First-principles data

NbRh₂Cu (P4/mmm); HSE (remark: without LO-TO splitting); maximum zone-center phonon frequency (no LO-TO splitting) 235 cm-1
CsNaLiTaS₄ (I4̄), pressure: 3 GPa; r²SCAN (remark: without LO-TO splitting); maximum zone-center phonon frequency (no LO-TO splitting) 448 cm-1
Li2CoSnS4 (I-42m); GGA-PBEsol (remark: without LO-TO splitting); maximum zone-center phonon frequency (no LO-TO splitting) 387 cm-1
Mn2Ge (P63/mmc), +0.5% biaxial strain in the (0001) plane; r²SCAN (remark: without LO-TO splitting); maximum zone-center phonon frequency (no LO-TO splitting) 273 cm-1
TiRu₂ (Fd3̄m), at the lattice parameters of TiCo₂; HSE (remark: without LO-TO splitting); maximum zone-center phonon frequency (no LO-TO splitting) 522 cm-1
zinc-blende BP (F-43m), -0.8% uniaxial strain along [001]; GGA-PBEsol (remark: without LO-TO splitting); maximum zone-center phonon frequency (no LO-TO splitting) 815 cm-1; vs measured: unstrained BP (zinc blende, F-43m): highest zone-centre phonon = 794 cm⁻¹ (300 K, Raman scattering)
BaPb₃S₄ (Cmmm), uniaxial [010] strain of +1.6%, laterally clamped; r²SCAN (remark: without LO-TO splitting); maximum zone-center phonon frequency (no LO-TO splitting) 248 cm-1
Ca₅VO₆ (C2/m), -2% uniaxial deformation along [010]; HSE (remark: not the ground state; without LO-TO splitting); maximum zone-center phonon frequency (no LO-TO splitting) 504 cm-1
GaAl₃As₃Sb (P3m1), (0001)-plane biaxial strain: -1.2%; HSE (remark: without LO-TO splitting); maximum zone-center phonon frequency (no LO-TO splitting) 386 cm-1
Pt₃Au₂ (P3̄m1), +3% equibiaxial strain in (112̄0), other strain components zero; r²SCAN (remark: without LO-TO splitting); maximum zone-center phonon frequency (no LO-TO splitting) 126 cm-1
scandium dioxide (P1̄); r²SCAN (remark: without LO-TO splitting); maximum zone-center phonon frequency (no LO-TO splitting) 1063 cm-1
In3AlAs2Bi2 (Fmm2); PET-OMAD-S (machine-learned potential) (remark: without LO-TO splitting); maximum zone-center phonon frequency (no LO-TO splitting) 308 cm-1